DFT results

In experiments on AlBO3 (R-3c), the volume is 7.91 Å³/atom (diffraction). calcite-type AlBO3 was studied in PBEsol, where its average volume per atom equals 8.0 A^3/atom. Within PET-OMat-S+D3(BJ) (machine-learned potential), KCuH3 (#140) (+2.4% uniaxial strain along [110]) is found to have an average volume per atom of 11.2 A^3/atom. TiPdSi2 (#26) (-3.6% uniaxial strain along [001]) was studied in PBE, where its average volume per atom equals 14.8 A^3/atom. Hg2Cd (#139) was studied in PBE, where its average volume per atom equals 25.8 A^3/atom. Ta2Ru2CN3 (#12) was studied in PBEsol, where its average volume per atom equals 10.3 A^3/atom. MnNi3O4 (#10) was studied in rigid-ion Morse (force field), where its average volume per atom equals 9.6 A^3/atom. Within PBE, HfZrO4 (#7) (at 7.5 GPa) is found to have an average volume per atom of 11.2 A^3/atom. Within PET-OMat-S (machine-learned potential), TiNi2Zn (#225) is found to have an average volume per atom of 12.6 A^3/atom. Within MACE-MPA-0 (machine-learned potential), Sr2LaRuO6 (#148) (remark: not the ground state) is found to have an average volume per atom of 15.1 A^3/atom. Within AM05, pyrochlore Pb2Ta2O7 (Fd-3m) (at 12 GPa) is found to have an average volume per atom of 13.0 A^3/atom. Within Stillinger-Weber (force field), Cd4ZnSe4Te (#160) (+2% uniaxial strain along [0001]) is found to have an average volume per atom of 28.0 A^3/atom. Within SevenNet-0 (machine-learned potential), CoNi2Si6 (Immm) is found to have an average volume per atom of 13.2 A^3/atom. ZrTaTi6Si8 (#25) was studied in r2SCAN, where its average volume per atom equals 15.1 A^3/atom. Experimentally, unstrained ZnO (P63mc) has a volume of 11.90 Å³/atom (293 K, diffraction). Within Tersoff (force field), wurtzite ZnO (-1% uniaxial strain along [0001]) is found to have an average volume per atom of 11.8 A^3/atom. Experiment gives SiO2 (P3221) a volume of 12.55 Å³/atom (diffraction). Within BKS (force field), SiO2 (P6522) is found to have an average volume per atom of 18.1 A^3/atom. Within rigid-ion Morse (force field), SrCaTi2O6 (I-42m) is found to have an average volume per atom of 11.7 A^3/atom. Co3NiSi8 (I4/mmm) (-2% biaxial strain in the (001) plane) was studied in PET-OMat-S (machine-learned potential), where its average volume per atom equals 12.7 A^3/atom. Experimentally, unstrained Cu2SnS3 (Cc) has a volume of 20.11 Å³/atom (diffraction). Within PBE, Cu2SnS3 (Cc) (+2.4% biaxial strain in the (001) plane) is found to have an average volume per atom of 21.3 A^3/atom. When NbO2 (I41/a) at ambient pressure is measured, the volume is 11.72 Å³/atom (diffraction). NbO2 (#141) (at 6 GPa) was studied in PET-OMAD-S (machine-learned potential), where its average volume per atom equals 11.3 A^3/atom. In the lab, HfO2 (P21/c) shows a volume of 11.53 Å³/atom (diffraction). Within WC, HfO2 (#29) is found to have an average volume per atom of 11.0 A^3/atom. In2AlAs3 (#119) was studied in LDA, where its average volume per atom equals 25.7 A^3/atom. Sc2In2Al3N7 (#160) (-3% biaxial strain in the (0001) plane) was studied in SevenNet-0 (machine-learned potential), where its average volume per atom equals 10.1 A^3/atom. Ta6Mo (C2/m) was studied in EAM (force field), where its average volume per atom equals 17.6 A^3/atom. Within PBE, NiAl2B6 (R-3m) is found to have an average volume per atom of 8.4 A^3/atom.